DFT results

SrHgGeSe$_{4}$ (space group #40)
functional: PBEsol
calculated band gap: 1.10 eV
observed: band gap = 2.42 eV (powder)